According to PBE, HfNbO8Si2 [P2] (-1.2% uniaxial strain along [100]) has an E_strained − E_unstrained of 0.812 meV per atom and an axial stress under uniaxial loading (tensile positive) of -1.685 GPa.
At the PBE level, MgCu2-type Al2Lu shows a heat of formation of -0.48 eV per atom.
At the PBE level, Cr2F5 [C2/c] shows a net magnetic moment μ of 1.00 μB per atom.
According to HSE06, cubic spinel germanium(IV) nitride (-1% uniaxial strain along [110]) has a theoretical electronic band gap of 3.17 eV.
At the PBEsol level, ordered Zr0.5Ti0.5O2 [I-4m2] (-3% biaxial strain in the (001) plane) shows a cell volume per atom of 12.5 A^3/atom.
According to GFN1-xTB (tight binding), TiPt2Se6 [P-3m1] has a density of electronic states g(E) within roughly 0.2 eV on either side of the Fermi level of 0.887 states/eV per atom.
In experiments on unstrained ZrFe2 (C15, Fd-3m), the saturation moment per atom is 1.07 μB (4.2 K). At the PBEsol level, C15 ZrFe2 [Fd-3m] (-2.25% uniaxial strain along [110]) shows a net magnetic moment μ of 0.96 μB per atom.
According to MACE-MPA-0+D3(BJ) (machine-learned potential), In3GaSb4 [P-43m] has a heat of formation of -0.06 eV per atom.
At the PBEsol level, Ni2PdPtSi4 [Pm] (+0.8% biaxial strain in the (010) plane) shows a density of electronic states g(E) within roughly 0.2 eV on either side of the Fermi level of 0.268 states/eV per atom and a mean biaxial stress (tension positive) of 1.472 GPa.
At the PBEsol level, Mn2OSe [R-3m] (on the lattice of Fe2OSe) shows a net magnetic moment μ of 1.90 μB per atom.
According to WC, Ru2GeSi [P4/mmm] (remark: doubtful) has a ⟨vF⟩ of 7.821 10⁵ m/s.
According to PBE, ordered Si0.5Ge0.5 [Pmna] (+3% shear strain between [100] and [010]) has an average nearest-neighbour interatomic distance of 2.404 Å, a minimum distance from Ge to its nearest neighbors of 2.432 Å and a first-shell Ge bond distance (max.) of 2.484 Å.
According to GFN1-xTB (tight binding), corundum-type gallium(III) oxide (+1% biaxial strain in the (0001) plane) has a lowest Γ-point phonon frequency excluding acoustic modes (imaginary reported as negative) of 74.51 cm⁻¹.
At the RPBE level, ordered HgSe0.2Te0.8 [Cm] (+1% biaxial strain in the (001) plane) shows a cell volume per atom of 37.2 A^3/atom.
At the PBEsol level, CoCuNiPt [P4mm] (on the lattice of CoPtPdNi) shows a density of electronic states g(E) within roughly 0.2 eV on either side of the Fermi level of 1.102 states/eV per atom, a ⟨vF⟩ of 2.824 10⁵ m/s, a near-EF spin polarization of -58.94 % and a largest single-site spin moment (m_max) of 1.849 Bohr magnetons.
Experimentally, Te (P3121) has a volume of 33.77 Å³/atom (diffraction). At the PBE level, trigonal Te [P3121] shows a cell volume per atom of 35.0 A^3/atom.
At the GFN1-xTB (tight binding) level, ordered In0.75Al0.25P0.75As0.25 [P3m1] shows a cell volume per atom of 25.3 A^3/atom.
At the PBE level, GeNiPdSi [Pmc21] (+1% biaxial strain in the (001) plane) shows a cell volume per atom of 14.5 A^3/atom.
At the PBE+D3(BJ) level, Mo3ReS8 [P-6m2] (+1.5% biaxial strain in the (0001) plane) shows a largest single-site spin moment (m_max) of 0.341 Bohr magnetons, an E_strained − E_unstrained of 4.261 meV per atom and a mean biaxial stress (tension positive) of 2.890 GPa.
At the HSE06 level, AlCoMnNb [F-43m] shows a theoretical Eg (direct) of 1.151 eV.
As measured, Ni2P2O7 (P21/c) has a = 4.475, c = 5.212 Å (diffraction, on the paper's own axes). As measured, Ni2P2O7 (β, C2/m) has a density of 4.1698 g/cm³ (single crystal, 853 K, X-ray density, high-temperature Weissenberg X-ray). At the PBEsol level, σ-Ni2P2O7 [P21/c] (remark: not the ground state) shows a unit cell dimension a of 4.450 Å, a b of 9.821 Å, a cell parameter along the c axis of 5.179 Å, a ρ of 4.308 g/cm³, an average nearest-neighbour interatomic distance of 1.623 Å and a lattice angle β of the conventional cell of 97.15 deg.
According to HSE06, an isolated sheet of Sb2SeTe2 (+4.8% biaxial strain in its plane) has a theoretical Eg (direct) of 1.093 eV.
At the PBE level, HfGeO4 [Pmmn] (remark: doubtful) shows a ρ of 7.080 g/cm³, a unit cell dimension a of 3.135 Å, a b of 3.773 Å and a cell parameter along the c axis of 12.50 Å.
At the rVV10 level, InGaSe2 [I222] (remark: doubtful: it includes the strain energy of another functional's geometry) shows a heat of formation of -0.44 eV per atom.
According to r2SCAN, Cd2MgSe3 [P21] (+1% uniaxial strain along [010]) has a hole effective mass (harmonic mean over directions) of 0.418 m0, an E_strained − E_unstrained of 0.382 meV per atom and an axial stress under uniaxial loading (tensile positive) of 0.443 GPa.
At the PET-MAD-S 1.6 (machine-learned potential) level, zinc-blende AlP [F-43m] (+2.4% biaxial strain in the (110) plane) shows an E_strained − E_unstrained of 12.20 meV per atom and a mean biaxial stress (tension positive) of 3.893 GPa.
At the PBE level, Ge2N4Si [P21/m] (-1.6% biaxial strain in the (010) plane) shows a cell volume per atom of 11.8 A^3/atom.
At the PBEsol level, sodium orthoplumbate [P-1] (on the lattice of Na4SnO4) shows an average nearest-neighbour interatomic distance of 2.167 Å and a mean distance between the lead site and the 4 closest atoms of 2.071 Å.
At the PBE level, ordered Mg0.5Hg0.5F2 [Cmmm] (+0.8% biaxial strain in the (100) plane) (remark: without LO-TO splitting) shows a top zone-centre optical mode of 449 cm⁻¹.
Experiment gives MnPtSb (F-43m) a net moment of 1.37 μB/atom (at 2 K, by SQUID magnetometry, on a single crystal). According to LDA, MnPtSb [P42/mmc] has a net magnetic moment μ of 1.44 μB per atom.
According to r2SCAN, ordered Ti0.5Hf0.5O2 [F-43m] (+1% biaxial strain in the (001) plane) has a cell volume per atom of 27.1 A^3/atom.
According to PW91, Co3Au3Al2 [Fmmm] has a density of electronic states g(E) within roughly 0.2 eV on either side of the Fermi level of 0.815 states/eV per atom, a near-EF spin polarization of -71.10 % and a largest single-site spin moment (m_max) of 1.200 Bohr magnetons.